{"compound": "zinc-blende AlAs", "system": "pressurized to 3 GPa", "expt.": "AlAs (F-43m) at ambient pressure: volume 22.67 Å³/atom (diffraction)", "method": "GFN1-xTB (tight binding)", "mean atomic volume [Å3/atom]": 20.9}
{"compound": "Ga₈N₅P₃", "space_group": "P3m1", "method": "MS2", "remark": "doubtful: it includes the strain energy of another functional's geometry", "formation energy [eV/atom]": -0.20}
{"compound": "HfTi3O8", "space_group": "P-4m2", "method": "GGA-PBE", "remark": "doubtful", "frequency of the lowest Γ-point optical mode (negative values denote imaginary frequencies) [cm⁻¹]": -99.19}
{"compound": "WS₂", "space_group": "P6₃/mmc", "system": "(0001)-plane biaxial strain: +1.2%", "expt.": "WS2 (single-layer 2H, P63/mmc): hole mass 0.45 m_e (monolayer, doped, 85 K, ARPES)", "method": "GFN1-xTB (tight binding)", "hole conductivity effective mass (directional harmonic mean) [m_0]": 0.603, "strain energy [meV per atom]": 3.562, "mean in-plane stress (negative in compression) [GPa]": 2.731}
{"compound": "ordered W₀.₅Mo₀.₅N", "space_group": "P3̄m1", "method": "GGA-PBE", "density of states within about 0.2 eV of the Fermi energy [states/eV per atom]": 0.445, "mean Fermi speed [10⁵ m/s]": 7.243}
{"compound": "ordered Hf₀.₅Zr₀.₅N", "space_group": "P6̄m2", "system": "(0001)-plane biaxial strain: -3%", "method": "GGA-PBE", "density of states within about 0.2 eV of the Fermi energy [states/eV per atom]": 0.286}
{"compound": "ZrTiS4", "space_group": "P-4m2", "system": "at 8 GPa", "method": "PET-OMat-S (machine-learned potential)", "mean atomic volume [Å3/atom]": 18.2}
{"compound": "ordered InP₀.₅As₀.₅", "space_group": "P3m1", "method": "GGA-PBE", "frequency of the lowest Γ-point optical mode (negative values denote imaginary frequencies) [cm⁻¹]": 35.63}
{"compound": "ordered Zr₀.₂₅Ti₀.₇₅O₂", "space_group": "P1", "system": "(001)-plane biaxial strain: -0.5%", "method": "GFN1-xTB (tight binding)", "remark": "doubtful: it relaxed to a cell whose proportions differ from the given one's by over 8%", "mean atomic volume [Å3/atom]": 11.3}
{"compound": "cubic perovskite RuBaO₃", "system": "+1% uniaxial deformation along [111]", "method": "GGA-PBEsol", "electron spin polarization in an energy window around EF [%]": 3.53, "strain energy [meV per atom]": 1.007, "σ_uniaxial (tensile > 0) [GPa]": 2.312}
{"compound": "Pt₃RuZr₄Si₄", "space_group": "Pm", "system": "+3% uniaxial deformation along [010]", "method": "GGA-PBE", "avg. transverse strain εT [%]": -0.900}
{"compound": "GeSiC", "space_group": "P3m1", "method": "GGA-PBEsol", "formation energy [eV/atom]": 0.38}